Calculated properties

We ran GGA-PBEsol on a PdPtS₂(110) slab (Pmm2) (9.0 Å film) and found that its calculated band gap is 0.16 eV.
When a SrCuFeO₃(010) slab (Amm2) (7.9 Å film) is calculated with GGA-PBEsol, the calculated band gap is 0.00 eV.
We ran r²SCAN on a NaTaO₃(11-20) slab (R3c) (11.0 Å film) and found that its calculated band gap is 3.57 eV. In the lab, bulk NaTaO3 (orthorhombic, Pnma) shows a band gap of 4.1 eV (direct).
We ran HSE on BeBrCl (Ima2) and found that its calculated band gap is 6.98 eV.
We ran r²SCAN on Zn₂GeSiN₄ (Pc) and found that its calculated band gap is 2.98 eV.
When HfZrSiGeO₈ (I-4m2) is calculated with GGA-PBE (remark: doubtful), the calculated band gap is 4.59 eV.
We ran HSE06@PBE on a freestanding sheet of PbI₂ (Cmce) (4 layers) and found that its calculated band gap is 2.93 eV. Experimentally, PbI2 (R-3m) has a band gap of 2.8 eV (film, 2 layers, scanning tunnelling spectroscopy).
When an anatase-type ZrO₂(001) slab (8.0 Å film) is calculated with SCAN, the calculated band gap is 3.80 eV. In experiments on bulk ZrO2 (phase not stated), the band gap is 5.8 eV (indirect).
We ran PBE+D3 on a GaAlO₃(0001) slab (R-3) (4.5 Å film) and found that its calculated band gap is 2.71 eV. As measured, GaAlO3 (alloy, R-3c) has a band gap of 6.45 eV (film, XPS energy-loss onset).
When a diamond-cubic Ge(001) slab (Fd-3m) (8.5 Å film, hydrogen-capped) is calculated with PBE0@PBE, the calculated band gap is 2.71 eV.
We ran PBE0+D3(BJ) on TiGeO₄ (Cmmm) and found that its calculated band gap is 3.68 eV.
When SnC (P63mc) is calculated with r²SCAN, the calculated band gap is 1.16 eV.
When Sc₄AlInN₆ (C2/m) is calculated with r²SCAN, the calculated band gap is 1.35 eV.
When rock-salt SrS is calculated with HSE03, the calculated band gap is 3.22 eV. As measured, SrS (Fm-3m) has a band gap of 4.1 eV.
We ran LDA+U on the (100) surface of Cu2CoO3 (Pmmn) (5.7 Å film) (remark: not the ground state) and found that its calculated band gap is 0.00 eV. As measured, Cu2CoO3 (Pmmn) has a band gap of 1.34 eV (nanostructure, diffuse reflectance).
When MnP-type WP (Pnma) is calculated with vdW-DF-C09, the calculated band gap is 0.00 eV. Measurements on WP (Pnma) find a band gap of 0 eV (B31, a metal, no gap).